Zr6C3O2 (C2/m) by PBEsol -> formation energy -1.63 eV/atom
BaLaAuS3 (Cmcm) by r²SCAN -> formation energy -1.89 eV/atom
Ag8CrSb7S8 (P1) by r²SCAN+rVV10 -> formation energy -0.09 eV/atom
Ba₈Pt₈CrTe₇O₄₈ (P312, trigonal), spin-unpolarized by r²SCANh -> formation energy -1.55 eV/atom
Cd8Si8Sb15Se (C2) by HSEsol -> formation energy 0.03 eV/atom
KZnAs (P4/nmm, tetragonal) by r²SCAN+rVV10 -> formation energy -0.56 eV/atom
1T-ZrTe₂ by optB86b-vdW -> formation energy -0.90 eV/atom; vs experimental value: formation enthalpy -294.1 kJ/mol (powder, 298.15 K, fluorine combustion calorimetry)
orthorhombic BaCu₂Se₂ by HSE06+D3 -> formation energy -1.15 eV/atom
beta-NaFeO2-type MgSiN₂ by r²SCAN+rVV10 -> formation energy -1.42 eV/atom
TiSnO4 (P-421m) by HSE06 -> formation energy -2.40 eV/atom
ordered Zr₀.₇₅Ti₀.₂₅N (Pm-3m, cubic) by r²SCAN -> formation energy -1.89 eV/atom
InP₃O₉ (Cc, monoclinic) by HSE06 -> formation energy -2.18 eV/atom
ordered BeSe₀.₅S₀.₅ (P-4m2, tetragonal) by r²SCANh -> formation energy -1.09 eV/atom
TmPtGa (Pnma, orthorhombic) by r²SCAN -> formation energy -1.24 eV/atom
Sc₂SnTe₄ (C2/m, monoclinic) by r²SCAN+rVV10 -> formation energy -1.07 eV/atom
Ta₂GeB (P6₃/mmc, hexagonal) by r²SCAN -> formation energy -0.55 eV/atom